First-principles data

| Formula | Symmetry | System | expt. | Theory | Remark | Result |
|---|---|---|---|---|---|---|
| SrCuSF | P4/nmm | (100) surface, 9.7 Å film | bulk SrCuSF (P4/nmm): band gap = 3.1 eV | HSE06 hybrid DFT | - | calculated smallest direct gap 2.630 eV |
| tetragonal Ag1 Ca1 La1 Y1 (110) | P4mm | 7.7 Å film | - | r2SCAN meta-GGA | - | surface energy 0.73 J/m2 |
| BeB2C2 | Pmmn | Hg substituting for B (site 3 of 3), 1 in 16 | - | MACE-MPA-0 (machine-learned potential) | - | substitution energy 6.19 eV |
| Au5Sn | R32 | - | - | HISS | - | density of states within about 0.4 eV of the Fermi level 0.215 states/eV per atom |
| tetragonal Ga1 La2 Pd1 (110) | P4/mmm | 5.1 Å film | - | TASK | - | density of states within about 0.2 eV of the Fermi level 0.870 states/eV per atom |
| RhZnSn | F-43m | - | - | DFT (PBEsol) | - | bulk modulus 123 GPa |
| tetragonal Sc1 Te1 (110) | P4/nmm | 14.1 Å film | - | r²SCAN+SOC | doubtful: it includes the strain energy of another functional's geometry | surface energy 0.39 J/m2 |
| orthorhombic Pd5 Sn1 | Cmme | - | - | DFT (PBEsol) | - | lowest optical phonon at the zone centre (negative if imaginary) 52.65 cm⁻¹ |
| hexagonal Ir3 La1 Zn2 | P6/mmm | neutral iridium-site vacancy (V_Ir), 36-atom cell, from the pure elements | - | N12 | doubtful: it includes the strain energy of another functional's geometry | defect formation energy 1.31 eV |
| hexagonal Al3 Pd2 Sc3 Si1 (10-10) | P-62m | 6.1 Å film | - | HSE06 hybrid DFT | - | calculated band gap 0.00 eV |
| trigonal Br8 Nb3 | P-3m1 | - | - | SevenNet-0 (machine-learned potential) | doubtful: it includes the strain energy of another functional's geometry | energy of formation -1.04 eV/atom |
| orthorhombic In1 N3 Sc2 | Pmmm | neutral scandium antisite on the indium site (Sc_In), 48-atom cell | - | evGW0@PBEsol | - | calculated widest gap near the Fermi level 1.703 eV; calculated gap between filled and empty levels 1.703 eV |